compound; space group; system; method; remark; result; expt.
Ba2IrO4; I4/mmm, tetragonal; carbon incorporated on the oxygen sublattice (next to 1 Ir), substituted fraction x = 1/20; r²SCAN; -; D(E) averaged from about 0.4 eV below to about 0.4 eV above EF 0.416 states/eV per atom; -
CoCuSn2(11-20) slab; P-6m2, hexagonal; 10.0 Å slab; r²SCAN; -; "D(E) averaged from about 0.2 eV below to about 0.2 eV above EF 0.525 states/eV per atom; spin polarization near the Fermi level -20.66 %; highest spin magnetic moment among all atomic sites 1.815 μB"; -
ordered GaTe0.5Se0.5; C2/m, monoclinic; free-standing 2D crystal, 2L; HSE06+D3(BJ); -; calculated E_gap 1.88 eV; GaTe0.5Se0.5 (alloy, monoclinic, C2/m): band gap = 1.8 eV (nanostructure, photoluminescence)
V3Mo2Pd; P4/mmm, tetragonal; neutral antisite molybdenum on the vanadium sublattice (next to 8 Mo and 6 V), 24-atom supercell, referenced to the pure elements; r2SCAN+SOC; -; E_form 0.31 eV; -
CrMnAl2(110) slab; P4mm, tetragonal; 10.2 Å slab; r²SCAN; -; calculated E_gap 0.00 eV; -
Be2ZnSe3(010) slab; Cc, monoclinic; 5.6 Å slab; HSE; -; calculated E_gap 3.01 eV; -
Sc2Zn(100) slab; Pnma, orthorhombic; 6.1 Å slab; GGA-PBEsol; -; surface energy per unit area 1.63 J m-2; -
Cu2CdSnSSe3; Cm; As substituting for Se (site 2 of 2), 1 in 12; LDA; -; calculated energy of the lowest unoccupied state relative to the highest occupied state 0.000 eV; -
Ti2MnFeRh2Al2; P-4m2, tetragonal; neutral missing aluminum atom, 32 atoms/cell; r²SCAN; doubtful; "mean outward relaxation of the nearest neighbours around the defect -0.071 Å; largest displacement of a host atom 0.209 Å"; -
RhCu2Al4; Cmmm, orthorhombic; -; vdW-DF; -; D(E) averaged from about 0.4 eV below to about 0.4 eV above EF 0.233 states/eV per atom; -
ordered Cd0.8Zn0.2Te; Cm, monoclinic; neutral missing tellurium atom (site 1 of 5), 30-atom supercell, referenced to the pure elements; AM05; doubtful: it includes the strain energy of another functional's geometry; E_form 2.57 eV; -
TaRh2Zn(100) slab; I4/mmm, tetragonal; 8.1 Å slab; r²SCAN; -; "mean nearest-neighbor separation 2.624 Å; film thickness t from the outermost nuclear positions 6.468 Å; minimum distance between any two atoms 2.592 Å"; -
TaNbMoAl9; Fmm2, orthorhombic; lead incorporated on the aluminum sublattice (next to 8 Al, 2 Mo and 2 Nb), substituted fraction x = 1/27; rev-vdW-DF2; -; D(E) averaged from about 0.4 eV below to about 0.4 eV above EF 0.366 states/eV per atom; -
ordered AlAs0.25Sb0.75; P3m1, trigonal; -; MACE-MPA-0 (machine-learned potential); -; enthalpy of formation -0.22 eV/atom; -
Cu2SiSeTe2; Cmc21, orthorhombic; -; LAK; doubtful: it includes the strain energy of another functional's geometry; enthalpy of formation -0.15 eV/atom; -
Hf3Ta4NbC8; P2/m, monoclinic; neutral missing tantalum atom (site 1 of 3), 32 atoms/cell; r2SCAN+SOC; -; D(E) averaged from about 0.4 eV below to about 0.4 eV above EF 0.215 states/eV per atom; -